Calculated properties

| crystal | symmetry | system | theory | remark | formation energy per atom [eV atom⁻¹] | observed |
|---|---|---|---|---|---|---|
| ordered Hg0.5Zn0.5 | P4/mmm | - | PET-MAD-S 1.6 (machine-learned potential) | - | 0.16 | - |
| BeS5Zn4 | I-4m2 | - | PBE | - | -0.84 | - |
| ordered RuGe0.2Si0.8 | R-3m | - | PBEsol | - | -0.62 | - |
| Mn2SSe | R-3m | - | r2SCAN | doubtful: it includes the strain energy of another functional's geometry | -0.97 | - |
| MoSnTe4 | P21/m | - | LDA | doubtful: it includes the strain energy of another functional's geometry | -0.08 | - |
| HfNbSi4Zr2 | Pmmm | - | LDA | doubtful: it includes the strain energy of another functional's geometry | -0.53 | - |
| Ge2Ni3SiTi3 | P-62m | - | PET-OMat-S (machine-learned potential) | - | -0.69 | - |
| TiVO4 | Pmn21 | - | LDA | doubtful: it includes the strain energy of another functional's geometry | -3.03 | - |
| CoLaO3 | Imma | spins ferromagnetic | PBEsol | - | -2.34 | CoLaO3 (R-3c): formation enthalpy -1232 kJ/mol (powder, 298.15 K, acid solution calorimetry) |
| Ga2NP | P-6m2 | - | rev-vdW-DF2 | - | 0.34 | - |
| GeSbSr | R3 | - | PBEsol | - | -0.45 | - |
| Ge2NbSi2Zr3 | Pm | - | vdW-DF-cx | doubtful: it includes the strain energy of another functional's geometry | -0.79 | - |
| HfZrTiTe6 | P3m1 | - | r2SCAN | doubtful: it includes the strain energy of another functional's geometry | -0.91 | - |
| C2Ge4Si5Zr | Pm | - | PBEsol | - | 0.08 | - |
| GeLaPt | I41md | - | PBEsol | doubtful: it includes the strain energy of another functional's geometry | -1.04 | - |
| Ca2NbO6Sn | I4/m | - | TPSS | doubtful: it includes the strain energy of another functional's geometry | -2.46 | - |